HSE06 run on HgZn2Sb3 in Pbca finished: computed bandgap = 0.4 eV
HSE06 run on Si11As4 in P-3m1 finished: computed bandgap = 1.1 eV
evGW0 run on rhombohedral yttrium oxide fluoride in R-3m finished: computed bandgap = 7.9 eV [experiment: band gap = 7.2 eV (powder)]
HSE06 run on MgAl(BO3)(CO3) in P2/c finished: computed bandgap = 6.5 eV
HSE06 with spin-orbit coupling run on Mg3Sb2 in P-3m1 finished: computed bandgap = 0.5 eV [experiment: band gap = 0.82 eV (0 K)]
HSE06 run on GaAl4N5 in I-4m2 finished: computed bandgap = 4.4 eV
HSE06 run on CaGaSiAs3 in Cc finished: computed bandgap = 1.8 eV
PBEsol run on Ti8O5N3F8 in P4/mmm finished: computed bandgap = 0.0 eV
r²SCAN run on CoV2Se4 in C2/m finished: computed bandgap = 0.1 eV
r²SCAN+rVV10 run on Rb2BaGeTe4 in I-42m finished: computed bandgap = 1.0 eV
HSE06 run on HfW2O8 (hafnium tungstate) in C2/c finished: computed bandgap = 4.8 eV
HSE06 run on cubic lanthanum sesquioxide in Ia-3 finished: computed bandgap = 4.9 eV [experiment: La2O3 (C-form, Ia-3): optical gap = 5.6 eV (film, onset of strong absorption, UV absorption edge)]
HSE06 run on CaIrP in P213 finished: computed bandgap = 0.0 eV
r²SCAN+rVV10 run on SiPOF5 in P21/m finished: computed bandgap = 6.5 eV
HSE06 run on Li2GeSe3 in Amm2 finished: computed bandgap = 1.5 eV
r²SCAN+rVV10 run on ordered WTe0.5S1.5 in R3m finished: computed bandgap = 1.1 eV
HSE06 run on (C2H6)(CH4)(HCl)2(PCl2F) in P1 finished: computed bandgap = 6.0 eV
DD-RSH-CAM with spin-orbit coupling run on GeSiAs2 in Cm finished: computed bandgap = 1.6 eV
HSE06 run on Mg2RuO4 in Fd-3m finished: computed bandgap = 2.0 eV
r²SCAN run on AgMgF5 in Imma finished: computed bandgap = 2.0 eV
HSE06 run on Cu2GeO3 in C2221 finished: computed bandgap = 2.6 eV
r²SCAN run on RaGeO3 in P212121 finished: computed bandgap = 4.0 eV
r²SCAN run on YTiNbO6 in P21/c finished: computed bandgap = 3.8 eV
r²SCAN+U+rVV10 run on TiV2O7 in Cc finished: computed bandgap = 2.6 eV
r²SCAN run on Al3BS6 in Pmn21 finished: computed bandgap = 2.5 eV
r²SCAN+U run on Cr3O4 in I41/amd finished: computed bandgap = 1.4 eV
HSE06 run on Y3ONS2 in C2/m finished: computed bandgap = 3.3 eV
HSE06 run on TiGeO4 in Pmmm finished: computed bandgap = 3.1 eV
r²SCAN run on Be2B2O5 in C2 finished: computed bandgap = 7.4 eV
r²SCAN+rVV10 run on Zn2GeP2Te in I-4m2 finished: computed bandgap = 0.2 eV
r²SCAN run on Sc3TaC3O in R3m finished: computed bandgap = 0.0 eV
r²SCAN run on Rb2Ba3Ta2W2O15 in P-3m1 finished: computed bandgap = 3.7 eV